We ran DFT (r2SCAN) on cesium potassium zinc phosphide (Cs2K2ZnP2) [No. 166] (+1.5% (11-20) biaxial strain) (remark: without LO-TO splitting) and found that its highest-frequency Γ mode without LO–TO splitting is 405 1/cm.
We ran DFT-PBEsol on Ag3AuSn2 [P-3m1] (remark: without LO-TO splitting) and found that its highest-frequency Γ mode without LO–TO splitting is 132 1/cm.
We ran DFT (LDA) on indium sulfide (In2S3) [No. 166] (remark: without LO-TO splitting) and found that its highest-frequency Γ mode without LO–TO splitting is 293 1/cm. Experimentally, In2S3 (beta, I41/amd) has a highest zone-centre phonon of 368 cm⁻¹ (300 K, Raman).
When Mg5ZnO6 [P4/mmm] (at 4.5 GPa) is calculated with DFT-PBEsol (remark: without LO-TO splitting), the highest-frequency Γ mode without LO–TO splitting is 666 1/cm.
We ran DFT (r2SCAN) on cadmium nitride (CdN6) [No. 5] ([100] axis strained uniaxially by +1.2%) (remark: without LO-TO splitting) and found that its highest-frequency Γ mode without LO–TO splitting is 2186 1/cm.
We ran DFT (r2SCAN) on Sr2O5I [No. 5] (remark: without LO-TO splitting) and found that its highest-frequency Γ mode without LO–TO splitting is 688 1/cm.
We ran DFT-PBEsol on In2Ga4NP4As [No. 1] (-0.5% (100) biaxial strain) (remark: without LO-TO splitting) and found that its highest-frequency Γ mode without LO–TO splitting is 543 1/cm.
We ran DFT (r2SCAN) on tin cobalt germanide (SnCo3Ge2) [No. 191] (remark: without LO-TO splitting) and found that its highest-frequency Γ mode without LO–TO splitting is 320 1/cm.